Computed values

PBEsol gives orthorhombic MgAl2O4 (space group #64) a computed VBM–CBM gap of 3.41 eV.
LDA predicts that trigonal GaAl5P6 (space group #157) (uniaxial [11-20] strain of -0.5%) has a computed VBM–CBM gap of 1.56 eV.
HSE03 predicts that NbP2 (space group C2/m) (+1% biaxial strain in the (001) plane) (remark: doubtful: the cell isn't fully relaxed) has a computed VBM–CBM gap of 0.00 eV.
HISS+SOC predicts that monoclinic C4H9Cl2F3O3PSeSb (space group #14) (lattice parameters set to C4H9Cl2F3O3PSSb values) has a computed VBM–CBM gap of 4.94 eV.
HSE06 gives monoclinic Pb3Cd2S5 (space group #12) a computed VBM–CBM gap of 1.55 eV.
evGW@r2SCAN gives triclinic CaGaAlSe2TeS (space group #1) a computed VBM–CBM gap of 3.86 eV.
HSE06 predicts that SnS3 (space group P4/nmm) has a computed VBM–CBM gap of 0.00 eV.
r2SCANh predicts that monoclinic ordered Mg0.5Hg0.5S (space group #8) (ε_biax = -2% in the (001) plane) has a computed VBM–CBM gap of 2.06 eV.
TM gives orthorhombic KMn2H7 (space group #65) a computed VBM–CBM gap of 0.00 eV.
HSE12s+SOC gives hexagonal Ti3ZrBi2P2 (space group #187) (at p = 5 GPa) a computed VBM–CBM gap of 0.00 eV.
r²SCAN predicts that tetragonal NdZnIn3 (space group #107) has a computed VBM–CBM gap of 0.00 eV.
HSE06 predicts that 1T-PdSe2 (uniaxial [0001] strain of +2.4%) has a computed VBM–CBM gap of 0.00 eV. In the lab, PdSe2 (orthorhombic, Pbca) shows a band gap of 0.4 eV (polycrystal, thermal gap, p-type).
HSE06 gives triclinic PbAuF5 (space group #2) a computed VBM–CBM gap of 2.30 eV.
HSE06 predicts that La5Ag4Sn (space group P4/mmm) (+3.38% shear strain between [110] and [001]) has a computed VBM–CBM gap of 0.00 eV.
DD-r2SCANH predicts that monoclinic C2N4O4Se3 (space group #15) has a computed VBM–CBM gap of 2.63 eV.
HSEsol predicts that β-HgS has a computed VBM–CBM gap of 0.29 eV. When HgS (F-43m) is measured, the optical gap is 0.54 eV (film, absorption edge from transmission and reflection).
M05 predicts that triclinic C6H10Cl4N4Pt (space group #2) has a computed VBM–CBM gap of 5.14 eV.
HSE03 gives Mo (space group P63/mmc) a computed VBM–CBM gap of 0.00 eV. Experimentally, Mo (Im-3m) has a band gap of 0 eV (a metal, no gap).
r²SCAN gives H-type La2Si2O7 (space group P-1) (-0.8% uniaxial strain along [010]) a computed VBM–CBM gap of 5.40 eV.
ωB97X gives monoclinic Mg2CdZnS4 (space group #8) (at p = 6 GPa) a computed VBM–CBM gap of 8.25 eV.
r2SCAN+D3(BJ) gives rhombohedral GeBr3 (space group #148) a computed VBM–CBM gap of 3.06 eV.
HSE06 predicts that SrRuO3 (space group I4/mcm) (at 4.5 GPa) has a computed VBM–CBM gap of 0.00 eV. As measured, SrRuO3 (phase not stated) at ambient pressure has a band gap of 0 eV (metallic, no gap).
LAK gives δ-AuSn (space group P63/mmc) (+1.5% uniaxial strain along [0001]) a computed VBM–CBM gap of 0.00 eV. When unstrained AuSn (B8_1, P63/mmc) is measured, the band gap is 0 eV (a metal, no gap).
HSE06 gives tetragonal MgTiPt6 (space group #123) a computed VBM–CBM gap of 0.00 eV.
evGW0@r2SCAN gives trigonal Cs2LiMnH6 (space group #164) a computed VBM–CBM gap of 2.62 eV.
PBEsol gives rhombohedral KCrF6 (space group #148) (spin spiral, turn angle 120°) a computed VBM–CBM gap of 0.00 eV.
vdW-DF-C09 gives MoIrNi (space group P21/m) a computed VBM–CBM gap of 0.00 eV.
WC gives Sr2Pt3Sb4 (space group P-4m2) a computed VBM–CBM gap of 0.00 eV.
r²SCAN predicts that orthorhombic CuMoO4 (space group #63) has a computed VBM–CBM gap of 0.76 eV.
PBE0 predicts that Au2InGaS4 (space group I-42m) has a computed VBM–CBM gap of 1.11 eV.
HSE06 predicts that tetragonal In4Ga3AlSb8 (space group #115) has a computed VBM–CBM gap of 0.54 eV.
GAM predicts that tetragonal Ta8GaP3 (space group #89) has a computed VBM–CBM gap of 0.00 eV.